First-principles data

AM05 gives Zn2MgS3 in P3m1, trigonal a volume of 20.5 Å³/atom.
DFT-HSE06 predicts that GaZn2AgBa in Imm2, orthorhombic (under 4 GPa pressure) has a calculated band gap of 0.00 eV.
rVV10 predicts that Bi2Te3-type In2Te3 in R-3m has a volume of 32.2 Å³/atom. Experiment gives In2Te3 (F-43m) a volume of 35.18 Å³/atom (diffraction).
DFT-r2SCAN gives IrNiRu2Sr2As4 in C222, orthorhombic (-2.4% biaxial strain parallel to (010)) (remark: without LO-TO splitting) a highest zone-center phonon frequency of 293 cm-1.
r²SCAN+rVV10 gives MnNaSb in P4/nmm, tetragonal (-1% axial strain in the [100] direction) a calculated band gap of 1.13 eV.
DFT-PBEsol gives AgPt2Cu in Pmmm a calculated band gap of 0.00 eV.
DFT (LDA) gives TiVS3Se in P3m1, trigonal a density of states within about 0.2 eV of the Fermi level of 0.575 states/eV per atom and a largest spin moment on one atom of 0.000 μB.
DFT-r2SCAN gives Ag4ScY in C2/m, monoclinic (+0.5% biaxial strain parallel to (010)) (remark: without LO-TO splitting) a highest zone-center phonon frequency of 218 cm-1.
DFT-PBEsol predicts that SnBaO3 in R-3c, rhombohedral (remark: doubtful: the cell may not be fully relaxed) has a static dielectric constant of 22.5. In experiments on SnBaO3 (Pm-3m), the static permittivity is 18 (298 K, at 2.5 MHz).
B3PW91 predicts that cubic ZrBaO3 (+2% [001] uniaxial strain, lateral dimensions fixed) has a calculated band gap of 4.79 eV. Experiment gives unstrained ZrBaO3 (Pm-3m) a band gap of 4.97 eV (powder, 295 K, diffuse reflectance).
DFT-PBEsol predicts that PbSnRh10 in C2/m, monoclinic (remark: without LO-TO splitting) has a highest zone-center phonon frequency of 232 cm-1.
GW (G₀W₀@PBEsol) predicts that Cu4Cs4Te3Se in Cm, monoclinic (-1.5% axial strain in the [100] direction) has a calculated band gap of 2.45 eV.
DFT-HSE06 gives Co3FeCa2Si2P2 in C2, monoclinic a calculated band gap of 0.00 eV.
DFT-HSE06 predicts that CuHf2 in P4/mmm, tetragonal (remark: doubtful: it includes the strain energy of another functional's geometry) has a formation energy of 0.00 eV/atom.
DFT-HSE06 predicts that In2Mg6N in Fm-3m, cubic has a lowest optical phonon at the zone centre (negative if imaginary) of 87.95 cm⁻¹.
r²SCAN+D4 predicts that Ag3PO4 in P-3m1, trigonal has a volume of 13.6 Å³/atom. Experiment gives Ag3PO4 (P-43n) a volume of 13.68 Å³/atom (diffraction).
DFT (LDA) gives CdZr2N in R-3m a density of states within about 0.2 eV of the Fermi level of 0.541 states/eV per atom and a mean Fermi velocity of 3.884 10⁵ m/s.
DFT-PBEsol predicts that BaCrF6 in R-3m (+1% biaxial strain in the (0001) plane) has a lowest optical phonon at the zone centre (negative if imaginary) of 31.48 cm⁻¹.
DFT (LDA) predicts that Al2GaN2As in I-4m2, tetragonal has a density of states within about 0.2 eV of the Fermi level of 0.148 states/eV per atom.
PET-MAD-S 1.6 (machine-learned potential) predicts that ScZrIn6 in P4/mmm has a lowest optical phonon at the zone centre (negative if imaginary) of 56.61 cm⁻¹.
DFT (LDA) predicts that GaAlBaSe4 in Ama2, orthorhombic (+3% axial strain in the [001] direction) has a calculated band gap of 2.23 eV.
r²SCAN+D4 gives Na4Rb2KCsTe4 in I4mm, tetragonal a formation energy of -1.20 eV/atom.
MACE-MPA-0 (machine-learned potential) gives RbKAg2Te2 in P-3m1 a lowest optical phonon at the zone centre (negative if imaginary) of 28.73 cm⁻¹.
DFT-PBEsol predicts that V2AlGa3Fe6 in Immm, orthorhombic has an energy of mixing from Fe2GaAl and Fe2GaV in the Fm-3m structure of 4.534 meV/atom, a Poisson's ratio (Hill average) of 0.279, a longitudinal speed of sound in a polycrystal of 6.856 km/s, a transverse speed of sound in a polycrystal of 3.796 km/s and an elastic Debye temperature of 560.6 K.